Compound, Symmetry, Case, Functional, Result, measured
NiCN2, R-3m, -3% biaxial strain in the (0001) plane, MACE-MPA-0 (machine-learned potential), "highest zone-centre vibration of the computed cell 1960 cm⁻¹; energy relative to the unstrained cell 11.95 meV/atom; mean in-plane stress, positive in tension -6.861 GPa", -
F6PbZn, No. 148, under uniaxial strain of +2% in the [1-100] direction, DFT-r2SCAN, volume 14 Å³/atom, unstrained F6PbZn (R-3): volume = 13.86 Å³/atom (diffraction)